Computed values

MS2 gives KBaBi in No. 189 a volume of 43 Å³/atom.

PBEsol predicts that NaFeClBr3 in P1 (on the lattice of AgFeClBr3) has a largest spin moment on one atom of 3.630 μB.

MGGAC gives W2CoAl3 in No. 166 a density of states within about 0.2 eV of the Fermi level of 0.279 states/eV per atom.

PBEsol predicts that AgNiI4 in C2 (+1.5% shear strain between [010] and [100]) has a net magnetic moment of 0.0 μB/atom.

PET-OMAD-S (machine-learned potential) predicts that Ga5Al2As4P3 in R3m has a lowest optical phonon at the zone centre (negative if imaginary) of 35.48 cm⁻¹.

r2SCAN gives SrCaLa2Ag2S6 in Pm (remark: doubtful) a hole mass (harmonic mean over directions) of 1.296 m_e.

r2SCAN predicts that CuAl in P-6m2 has a formation energy of 0.0 eV/atom. As measured, CuAl (η2, C2/m) has a formation enthalpy of -39.9 kJ/mol.

HSE06 predicts that Fe2AsI in No. 160 has a calculated band gap of 0.0 eV.

LDA predicts that barium vanadium sulfide in No. 221 (at 2 GPa) (remark: doubtful) has a net magnetic moment of 0.1 μB/atom.

HSE06 gives W5Co in No. 65 (-1.5% strain applied along the [100] axis) a density of states within about 0.2 eV of the Fermi level of 0.373 states/eV per atom, a spin polarisation near the Fermi level of 16.75 % and a largest spin moment on one atom of 2.070 μB.

PBE0-1/3 gives C16H8O3 in No. 19 a calculated smallest direct gap of 5.050 eV.

PBEsol+DMFT gives NbW3Se7Te in No. 156 a largest lasting moment of a d shell in the paramagnet of 0.238 μB, a largest instantaneous moment of a d shell of 1.711 μB and a mass enhancement of the quasiparticles of 1.119.

MS0 predicts that Mg2MnIBr5 in No. 8 (antiferromagnetic order between adjacent (110) planes) (remark: doubtful: it includes the strain energy of another functional's geometry) has an energy relative to the ferromagnetic start of -2.41 meV per Mn atom.

HSE06 predicts that Sr2AsI in No. 166 has a calculated band gap of 2.2 eV.

HSE06 predicts that TiCo4Al5 in No. 123 has a calculated band gap of 0.0 eV.

PET-OMat-S (machine-learned potential) predicts that VSiC2 in R3m has an elastic constant C44 of 52.10 GPa, a Poisson's ratio (Hill average) of 0.311, a longitudinal speed of sound in a polycrystal of 8.949 km/s, a transverse speed of sound in a polycrystal of 4.684 km/s and an elastic Debye temperature of 699.9 K.

r2SCAN gives CuAu-ordered copper gallium sulfide a volume of 19 Å³/atom. Experiment gives CuGaS2 (I-42d) a volume of 18.75 Å³/atom (diffraction).

rMS-RPBEl gives Ti4Cr3C2N5 in No. 160 a density of states within about 0.4 eV of the Fermi level of 0.407 states/eV per atom, a spin polarisation near the Fermi level of 25.16 % and a largest spin moment on one atom of 2.594 μB.

HISS predicts that Nb4W2PtCu in No. 166 has a calculated band gap of 0.0 eV.

LDA gives UIrGa5 in No. 123 a largest spin moment on one atom of 1.389 μB.

r2SCAN predicts that CrGa2Sb2 in No. 72 (remark: doubtful: it includes the strain energy of another functional's geometry) has a formation energy of -0.1 eV/atom.

PBEsol gives Cd2HgMgTe4 in No. 8 a mean electron effective mass of 0.05 m_e.

HSE06 gives Ba2UCrO6 in No. 123 (ordered, space group P4/mmm, 67% unlike pairs) a calculated band gap of 3.2 eV.

BEEF-vdW gives TaCo in No. 62 a volume of 14 Å³/atom.

HSE06 predicts that Al2In6P2Sb5As in Cm has a calculated band gap of 0.6 eV.

PBEsol gives FeCo2Al3 in I4/mmm a formation energy of -0.5 eV/atom.

HSEsol gives W5Rh in No. 123 a density of states within about 0.2 eV of the Fermi level of 0.792 states/eV per atom, a shear modulus (Hill average) of 108.2 GPa, a Young's modulus (Hill average) of 292.7 GPa, an elastic constant C11 of 446.8 GPa, an elastic constant C12 of 278.7 GPa and an elastic constant C13 of 275.3 GPa.

rev-vdW-DF2 predicts that SnAu2H8 in No. 2 (+0.8% strain applied along the [100] axis) has a volume of 11 Å³/atom.

r2SCAN predicts that ordered Al0.625Ga0.375N in No. 21 has a volume of 9 Å³/atom.

GFN1-xTB (tight binding) gives PtZr3S6Se2 in No. 166 (-1.6% strain applied along the [0001] axis) a volume of 22 Å³/atom.

SevenNet-l3i5 (machine-learned potential) predicts that Au2Cu3 in No. 166 has a lowest optical phonon at the zone centre (negative if imaginary) of 45.15 cm⁻¹.

MACE-MPA-0 (machine-learned potential) predicts that GdYO4 in No. 12 (ordered, space group C2/m, 64% unlike pairs) has a bulk modulus of 150 GPa.